{"formula": "Ga2TiO5", "sg": "C2/c", "case": "+0.8% uniaxial strain along [010]", "xc": "GFN1-xTB (tight binding)", "average volume per atom [Å³/atom]": 10}
{"formula": "tungsten mononitride (WN)", "sg": "P63/mmc", "xc": "PBE", "average volume per atom [Å³/atom]": 10, "observed": "WN (P-6m2): volume = 10.23 Å³/atom (diffraction)"}
{"formula": "niobium (Nb)", "sg": "Im-3m", "case": "at 6 GPa", "xc": "PBEsol", "average volume per atom [Å³/atom]": 17, "observed": "Nb (Im-3m) at ambient pressure: volume = 17.98 Å³/atom (diffraction)"}
{"formula": "CsCuO2", "sg": "Cmcm", "case": "-1.5% biaxial strain in the (001) plane", "xc": "PET-MAD-S 1.6 (machine-learned potential)", "average volume per atom [Å³/atom]": 21, "observed": "unstrained CsCuO2 (Cmcm): volume = 21.59 Å³/atom (diffraction)"}
{"formula": "Hg3SeTe2", "sg": "P-3m1", "xc": "PBEsol", "average volume per atom [Å³/atom]": 26}
{"formula": "GeSi2N4", "sg": "Imma", "xc": "WC", "average volume per atom [Å³/atom]": 9}
{"formula": "ordered InSe0.5S0.5", "sg": "P-6m2", "xc": "PBE+D3(BJ)", "average volume per atom [Å³/atom]": 28}
{"formula": "stannite copper zinc germanium selenide", "sg": "I-42m", "case": "at 2 GPa", "xc": "PBE", "average volume per atom [Å³/atom]": 22, "observed": "Cu2ZnGeSe4 (I-42m) at ambient pressure: volume = 21.73 Å³/atom (diffraction)"}
{"formula": "K2AuAs", "sg": "Cmcm", "case": "+2% biaxial strain in the (001) plane", "xc": "PBEsol", "average volume per atom [Å³/atom]": 29}
{"formula": "BiSbTe3", "sg": "R3m", "xc": "PBE+D3(BJ)", "average volume per atom [Å³/atom]": 33}
{"formula": "ordered Mg0.5Zn0.5O", "sg": "R-3m", "case": "-2% uniaxial strain along [0001]", "xc": "MACE-MPA-0 (machine-learned potential)", "average volume per atom [Å³/atom]": 10}
{"formula": "ordered Ba0.5Sr0.5ZrO3", "sg": "I-42m", "xc": "PBEsol", "average volume per atom [Å³/atom]": 14}